DFT results

Experimentally, unstrained Au1 Sn2 (Pbca) has a volume of 23.88 Å³/atom (diffraction). Au1 Sn2 (Pnnm) (biaxially strained by +3% in the (010) plane) was studied in HSE06, where its mean atomic volume equals 26.2 Å³ per atom. Within M06-SX, La1 O8 V2 Y1 (I-4m2) (at 12 GPa) is found to have a calculated band gap of 5.24 eV. N2 Si1 (Pa-3) (+2.4% biaxial (001) strain at constant perpendicular cell length) was studied in PBE0, where its calculated Eg (direct) equals 7.863 eV. NiSnGe (F-43m) was studied in PBEsol, where its ΔHf equals -0.20 eV/atom. Within HSE06, ordered In0.6Ga0.2Al0.2N (R3m) (biaxially strained by +3% in the (10-10) plane) is found to have a calculated band gap of 0.95 eV. Within PBEsol, aluminum niobate (C2/c) is found to have a speed of sound (shear waves, polycrystal) of 3.258 km/s and a Debye temperature derived from elastic moduli of 516.5 K. Ag1 Mg3 Pt2 (P4/mmm) was studied in SevenNet-l3i5 (machine-learned potential) (remark: without LO-TO splitting), where its maximum zone-center phonon frequency (no LO-TO splitting) equals 301 cm-1. La2 O6 Sr1 Zr1 (R3) was studied in WC, where its calculated band gap equals 4.13 eV. Ge3Sn11 (R3m) was studied in r2SCAN, where its mean density of states in a window of roughly ±0.4 eV centred on EF equals 0.085 states/eV per atom. Within r²SCAN+SOC, Al1 Bi1 Li1 O6 Sc1 (R3) (-3% [1-100] uniaxial strain) is found to have a mean atomic volume of 10.8 Å³ per atom. B7 N1 Sb6 (R3) was studied in r2SCAN (remark: without LO-TO splitting), where its maximum zone-center phonon frequency (no LO-TO splitting) equals 743 cm-1. Within PBEsol, Ag4 Ca1 Sb2 (R-3m) is found to have a second-order elastic constant C33 of 81.54 GPa, a second-order elastic constant C44 of 13.71 GPa, a Poisson's ratio from the Hill-averaged bulk and shear moduli of 0.382, a speed of sound (longitudinal, polycrystalline) of 3.312 km/s, a speed of sound (shear waves, polycrystal) of 1.447 km/s and a Debye temperature derived from elastic moduli of 175.4 K. Ag1 Au1 Rb2 Te2 (P-6m2) was studied in HSE06, where its arithmetic mean of the Voigt and Reuss shear moduli equals 15.01 GPa, its VRH-averaged elastic modulus E equals 37.86 GPa, its second-order elastic constant C11 equals 71.46 GPa, its second-order elastic constant C12 equals 32.57 GPa, its second-order elastic constant C13 equals 9.08 GPa and its second-order elastic constant C33 equals 28.70 GPa. Within PBEsol, Ca3BrCl5 (Amm2) is found to have a min. optical phonon freq. at Γ (imag. as negative) of 52.49 cm-1, an average ε∞ of 3.528 and a static refractive index n(0) averaged over directions of 1.878. ordered MgSe0.5Te0.5 (P4/mmm) was studied in PET-OMat-S (machine-learned potential) (remark: without LO-TO splitting), where its maximum zone-center phonon frequency (no LO-TO splitting) equals 235 cm-1. Within r2SCAN, Mo2 Ni6 Ru3 W1 (C2/m) (biaxially strained by -3.6% in the (001) plane) is found to have an a-axis length of 8.808 Å, a unit-cell edge length b of 4.950 Å, a lattice parameter c of 6.533 Å, a ρ_calc of 12.03 g/cc, a mean nearest-neighbour (NN) spacing of 2.474 Å and a shortest Ru–neighbor distance in the first coordination shell of 2.475 Å. In experiments on unstrained BaSbO3 (breathing-distorted cubic perovskite, Fm-3m), the highest zone-centre phonon is 672 cm⁻¹ (powder, Raman scattering). Within r2SCAN, BaSbO3 (R-3) (-2.25% biaxial strain in the (11-20) plane) (remark: without LO-TO splitting) is found to have a maximum zone-center phonon frequency (no LO-TO splitting) of 627 cm-1. When unstrained TiGe2 (Fddd) is measured, the volume is 15.97 Å³/atom (diffraction). Within HSE03, C54 titanium digermanide (Fddd) (biaxially strained by +1% in the (001) plane) is found to have a mean atomic volume of 16.0 Å³ per atom. Within SCAN, Ir1 Mo1 Nb1 Ti1 (F-43m) is found to have a mean atomic volume of 15.6 Å³ per atom. TiSiO4 (Cmmm) (on the lattice of SnSiO4) was studied in GW (G0W0@HSE06), where its calculated Eg (direct) equals 3.053 eV. In the lab, unstrained Cu2HgI4 (I-42m) shows a volume of 32.45 Å³/atom (diffraction). Within TM, β-copper(I) tetraiodomercurate(II) (+3% [001] uniaxial strain) is found to have a mean atomic volume of 31.9 Å³ per atom. As measured, unstrained Ga2.5As1.5Se1.5 (alloy, sphalerite, F-43m) has a band gap of 1.6 eV (conductivity and Hall vs temperature). As3 Ga5 Se3 (Pmm2) (at the lattice parameters of Ga5P3Se3) was studied in DD-r²SCANH, where its calculated band gap equals 1.80 eV. Re1 Rh3 (P63/mmc) was studied in AM05, where its mean density of states in a window of roughly ±0.2 eV centred on EF equals 1.090 states/eV per atom. Measurements on Hf3N4 (cubic Th3P4 type, I-43d) find a band gap of 1.8 eV (nearly direct; spectroscopy combined with theory, soft X-ray spectroscopy). Within HSE06, hafnium(IV) nitride (Fd-3m) is found to have a calculated Eg (direct) of 2.093 eV.